Calculated properties

According to MACE-MPA-0 (machine-learned potential), Hg3MgO4 in I4/mmm (remark: without LO-TO splitting) has a top zone-centre optical mode of 393 1/cm.

According to PBEsol, Pd5Ti3 in P4/mmm (remark: without LO-TO splitting) has a top zone-centre optical mode of 267 1/cm.

In experiments on unstrained InTaO4 (P2/c), the highest zone-centre phonon is 829 cm⁻¹ (powder, Raman scattering). According to HSE12s, wolframite indium tantalate (+1% biaxial strain in the (001) plane, other dimensions held) (remark: without LO-TO splitting) has a top zone-centre optical mode of 833 1/cm.

According to HSE06, Au2Ag3 in R-3m (on the lattice of Ni2Ag3) (remark: without LO-TO splitting) has a top zone-centre optical mode of 217 1/cm.

At the HSE06 level, sodium lanthanum titanate in R3 (remark: without LO-TO splitting) shows a top zone-centre optical mode of 852 1/cm.

According to PBEsol, HgMgCaF6 in Imm2 (remark: without LO-TO splitting) has a top zone-centre optical mode of 400 1/cm.

At the rVV10 level, hafnium diselenide in R-3m (on the lattice of TiSe2) (remark: without LO-TO splitting) shows a top zone-centre optical mode of 230 1/cm.

According to rev-vdW-DF2, La3PAs2 in Immm (remark: without LO-TO splitting) has a top zone-centre optical mode of 230 1/cm.